Calculated properties

Calculations on hexagonal perovskite Cl3CsMg with optB88-vdW yield a calculated smallest valence-to-conduction band gap at the same k-point of 5.339 eV. In the lab, Cl3CsMg (P63/mmc) shows a band gap of 8.5 eV.
Calculations on NbO8TaY2 (P2) with LDA yield a calculated smallest valence-to-conduction band gap at the same k-point of 3.689 eV.
With LDA, we obtain for trigonal Se (ε_[0001] = +2%, uniaxial) (remark: doubtful: the gap is so narrow that the bands may be crossed or inverted) a calculated smallest valence-to-conduction band gap at the same k-point of 0.162 eV. Experiment gives unstrained Se (P3221) a smallest direct gap of 1.95 eV (at an unstated temperature).
Calculations on Al2SeS (Pmn21) (+0.5% uniaxial strain along [001]) with LDA yield a calculated smallest valence-to-conduction band gap at the same k-point of 1.648 eV.